Simulation summary

monoclinic Sn5Ge3 (Cm, no. 8), Cm ordered phase, 50% dissimilar pairs by PBEsol → N(E) within ~0.2 eV of EF 0.089 states/eV per atom, total energy minus that of the Cm configuration in which 75% of pairs are unlike 14.76 meV atom⁻¹
CsCl-type CuZr, biaxially strained by -1% in the (111) plane by r2SCAN (remark: doubtful: the average over energy may be far from the value at the Fermi level itself, and can even change the other way) → N(E) within ~0.2 eV of EF 1.350 states/eV per atom
InGa3Al2As6 (P3m1), +1% biaxial strain in the (11-20) plane, other dimensions held by GFN1-xTB (tight binding) → strain energy Es 1.969 meV atom⁻¹, average in-plane stress (tensile positive) 1.352 GPa
rhombohedral GaP (R-3m, no. 166), biaxially strained by +3.6% in the (0001) plane by PBE → strain energy Es 26.06 meV atom⁻¹, average in-plane stress (tensile positive) 5.082 GPa
Hg4S2SeTe (P3m1) by PBEsol → density ρ 7.797 g/cm3, mean distance to the closest neighbouring atom 2.598 Å, cell parameter a 4.313 Å, average Hg-site bond length (4 nearest neighbors) 2.652 Å
monoclinic RhCo6Ni (Pm, no. 6) by PBEsol → formation energy per atom 0.0 eV per atom
tetradymite-type Sb2SeTe2, (0001) biaxial strain, ε∥ = +1.5%, ε⊥ = 0 by LDA (remark: without LO-TO splitting) → ω_max(Γ) 177 1/cm [expt.: unstrained Sb2SeTe2 (rhombohedral tetradymite-type, R-3m): highest zone-centre phonon 168 cm⁻¹ (300 K, polarised micro-Raman)]
In3GaSbAs3 (Pm), -0.75% biaxial strain in the (001) plane by PET-OMat-S (machine-learned potential) → cell volume per atom 30 Å³/atom
hexagonal InBN2 (P-6m2, no. 187) by rev-vdW-DF2 → minimum optical phonon frequency ω_min at the Γ point (imaginary modes negative) -283.2 1/cm
monoclinic Sn6PbSi3 (Cm, no. 8), constrained to the Sn6GeSi3 lattice by r2SCAN (remark: doubtful: the gap is so narrow that the bands may be crossed or inverted) → theoretical bandgap 0.1 eV
hexagonal Ca2Sc2CAs2 (P-6m2, no. 187) by PET-MAD-S 1.6 (machine-learned potential) → minimum optical phonon frequency ω_min at the Γ point (imaginary modes negative) 71.44 1/cm
tetragonal Cd2SSe (P-4m2, no. 115) by r²SCAN+rVV10 → theoretical bandgap 1.2 eV
c-HfO2 by r²SCAN+D3(BJ) → cell volume per atom 11 Å³/atom [expt.: volume 11.15 Å³/atom (diffraction)]
MoSeTe (Pm) by rev-vdW-DF2 → cell parameter a 5.910 Å, lattice parameter b 3.417 Å, lattice parameter c 13.65 Å, density ρ 7.288 g/cm3, mean distance to the closest neighbouring atom 2.606 Å, conventional-cell β 90.81 deg
rhombohedral In2GaAlSb4 (R3m, no. 160) by r2SCAN (remark: doubtful: so small a gap may close between the k-points) → theoretical bandgap 0.0 eV
trigonal Ga3P2As (P3m1, no. 156) by PBEsol → cell volume per atom 21 Å³/atom
ScGaO3 (C2/m) by WC → theoretical bandgap 3.4 eV
orthorhombic PdNi3 (Cmmm, no. 65) by revPBE → total magnetic moment per atom 0.6 μB per atom [expt.: Ni0.75Pd0.25 (alloy, Fm-3m): saturation moment per atom 0.59 μB]
tetragonal TiNiCu (I4mm, no. 107), uniaxial strain ∥ [110]: +2%, transverse dimensions constant by EAM (force field) (remark: doubtful: it relaxed to a cell whose proportions differ from the given one's by over 8%) → strain energy Es 3.636 meV atom⁻¹, stress along the uniaxial loading direction (positive for tension) 4.160 GPa
monoclinic PdNi7 (C2/m, no. 12) by PBEsol → total magnetic moment per atom 0.6 μB per atom
ZnO, sheet by PBEsol → electron affinity χ 3.5 eV
tetragonal Co3Pt2Si10 (I4/mmm, no. 139), biaxially strained by -0.5% in the (100) plane by r2SCAN → N(E) within ~0.4 eV of EF 0.214 states/eV per atom, strain energy Es 0.745 meV atom⁻¹, average in-plane stress (tensile positive) -1.633 GPa
MgZnW2O8 (P2) by PBEsol (remark: without LO-TO splitting) → ω_max(Γ) 891 1/cm
monoclinic SnGeSi2O8 (C2, no. 5), biaxially strained by +3.6% in the (001) plane by PBEsol → cell volume per atom 16 Å³/atom